First-principles data

compound & space group & system & lab value & functional & cell volume per atom [Å³/atom] \\
\hline
trigonal ordered WS$_{1.5}$Se$_{0.5}$ & P3m1 & - & - & rVV10 & 19.3 \\
orthorhombic H$_3$AlO$_3$ & P2$_1$2$_1$2$_1$ & (001)-plane biaxial strain: +1% & unstrained H3AlO3 (P21/c): volume 7.39 Å³/atom (diffraction) & MACE-MPA-0 (machine-learned potential) & 7.1 \\
B1 NbC & - & pressure: 3 GPa & NbC (Fm-3m) at ambient pressure: volume 11.16 Å³/atom (diffraction) & GGA-PBEsol & 10.9 \\
rhombohedral Ba$_2$LaTaO$_6$ & R$\bar{3}$ & (0001)-plane biaxial strain: -2% & - & GGA-PBEsol & 15.7 \\
tetragonal Sr$_2$TiNbO$_6$ & P4/mmm & (001)-plane biaxial strain: +3% & - & r²SCAN & 13.1 \\
cubic perovskite CsMgF$_3$ & - & (001)-plane biaxial strain: +1.6% & - & GGA-PBEsol & 14.8 \\
cubic ScN & - & - & volume 11.39 Å³/atom (diffraction) & r²SCAN+SOC & 11.4 \\
hexagonal NaNbS$_2$ & P6$_3$/mmc & - & volume 17.81 Å³/atom (diffraction) & GGA-PBE & 18.0 \\